According to DFT-r2SCAN, the (100) surface plane of FrAsSe₃ (#4) (t_film = 4.9 Å) has an electron affinity χ of 3.60 eV.

According to r²SCAN-L, Al_Ga (5-fold site) in Ca₂Ir₄ZnGa₃ (#115) (16.7% Al substitution) has a density of states within about 0.4 eV of the Fermi energy of 0.364 states/eV per atom.

At the DFT-PBEsol level, the (100) surface of LaPd4Sn2 (P42/mnm) (12.0 Å film) shows an electron work function of 3.33 eV.

At the RS-DDH level, Li₂B₂SeS₃ (#5) shows a calculated band gap E_g of 3.49 eV.

At the LAK level, A15 V₃Ir shows a calculated band gap E_g of 0.00 eV. Measurements on it find a band gap of 0 eV (A15, a metal, no gap).

According to DFT-HSE06, BaCuSF (P4/nmm) has a calculated minimum direct band gap of 2.826 eV. In experiments on it, the band gap is 3.2 eV (P4/nmm, 298 K, bulk, undoped).

At the SOGGA level, Ba_Cs in CsHF (#12) (substitution level 1/8) shows a calculated largest gap near E_F of 4.430 eV and a calculated electronic gap between occupied and empty levels of 0.000 eV.

At the DFT-r2SCAN level, RuIr7 (Fm-3m) shows a lattice parameter a of 7.672 angstrom.

At the DFT-HSE06 level, neutral Srᵢ in SrAl₂As₂ (#194) (40-atom supercell, elemental reference states) (remark: doubtful: it includes the strain energy of another functional's geometry) shows an energy of formation of 0.86 eV.

At the DFT-r2SCAN level, Fe₄As₄Te₃Se (#1) shows an enthalpy of formation of -0.15 eV per atom.

At the PET-OMat-S (machine-learned potential) level, Hf₄ZrC₅ (#139) shows a stiffness matrix element C44 of 151.2 GPa, a Poisson's ratio (Hill) of 0.212, a longitudinal wave velocity of the polycrystalline aggregate of 6.304 km/s, an isotropic aggregate V_S of 3.813 km/s and a θ_D from elastic constants of 538.7 K.

At the MACE-MPA-0 (machine-learned potential) level, TaRuCo (#194) shows a bulk modulus B_0 of 299 GPa.

At the vdW-DF2 level, SnGeSSe₃ (#156) shows a calculated electronic gap between occupied and empty levels of 0.000 eV.

At the DFT-PBEsol level, the (110) surface plane of Ta₃Mo₂Fe (#123) (t_film = 8.9 Å) shows an electron work function of 4.69 eV.

At the rev-vdW-DF2 level, the (110) surface plane of Ti₂Nb₂CN₃ (#99) (t_film = 10.8 Å) (remark: doubtful: it includes the strain energy of another functional's geometry) shows a γ_surf of 1.62 J/m2.

According to DFT-PBEsol, Fe3Ge (Fm-3m) has a lattice parameter a of 5.635 angstrom, a theoretical density of 8.918 g/cm3, an average nearest-neighbor distance of 2.440 angstrom and an average nearest-neighbor distance around Ge (CN = 8) of 2.440 angstrom. In the lab, Fe3Ge (Fm-3m) shows a = 5.77 Å (nanostructure, HAADF-STEM).

According to DFT (LDA), neutral V_Pt (site 1 of 4) in CoPt₄Ni₃Si₈ (#6) (32-atom supercell, elemental reference states) (remark: doubtful: it includes the strain energy of another functional's geometry) has an energy of formation of 2.43 eV.

According to DFT-HSE06, the (010) surface plane of Mg₂Pb₂Se₃Te (#1) (t_film = 4.2 Å) has a γ_surf of 0.19 J/m2.

At the DFT-r2SCAN level, the (101̄0) surface plane of W₃Mo₃Al₂ (#155) (t_film = 4.0 Å) shows an average nearest-neighbor distance of 2.515 angstrom, a separation of the film's two opposite outermost atomic planes of 2.665 angstrom and a smallest interatomic separation of 2.414 angstrom.

At the BLYP level, MgZnAg₄Si₂S₈ (#38) (remark: doubtful: it includes the strain energy of another functional's geometry) shows an alloy formation enthalpy from the I4̄2m parent compounds MgAg₂SiS₄ and ZnAg₂SiS₄ of 1.671 meV atom⁻¹.

According to DFT (LDA), the (100) surface plane of Pt₂AuGa₂ (#127) (t_film = 14.8 Å) has a density of states within about 0.2 eV of the Fermi energy of 0.262 states/eV per atom.

At the PET-MAD-S 1.6 (machine-learned potential) level, Be_B in InAl₂BP₄ (#38) (substitution level 1/4) shows a substitution energy of -1.41 eV.

At the DFT-r2SCAN level, B_C in CaC₆ (#194) (8.33% B substitution) shows a density of states within about 0.4 eV of the Fermi energy of 0.197 states/eV per atom.

According to DFT-PBEsol, the (110) surface plane of TiAu₂Cu (#123) (t_film = 6.3 Å) has a γ_surf of 1.51 J/m2.

At the DFT-HSE06 level, the (110) surface of Sc3CuO (Cmcm) (12.5 Å film) shows a calculated band gap E_g of 0.00 eV.

At the r²SCAN+rVV10 level, Cd_Au in Lu₂Au₂In (#127) (substitution level 1/12) shows a substitution energy of 1.30 eV.

According to PBEsol+SOC, the (001) surface plane of TaTi₂O₆ (#136) (t_film = 8.9 Å) has an electron affinity χ of 3.53 eV.

At the MACE-MPA-0 (machine-learned potential) level, the (112̄0) surface plane of Sr₂Au₂PAs (#187) (t_film = 11.0 Å) shows a γ_surf of 0.76 J/m2.

According to DFT-r2SCAN, the (110) surface plane of V₂Rh₃ (#71) (t_film = 4.3 Å) has a γ_surf of 2.15 J/m2.

According to DFT-r2SCAN, Al substituting for Ge (site 2 of 2) in La5Ge2Te (Fmmm) (1 in 8) has a density of states within about 0.4 eV of the Fermi energy of 1.061 states/eV per atom.

At the DFT-r2SCAN level, LuGe (#11) shows a volume per atom of 21.0 Å3/atom.

According to DFT-PBEsol, the (010) surface of In2O3 (Pbcn) (8.3 Å film) has a calculated minimum direct band gap of 0.384 eV. Experiment gives bulk In2O3 (cubic bixbyite, Ia-3) a band gap of 2.7 eV (single crystal, photoemission).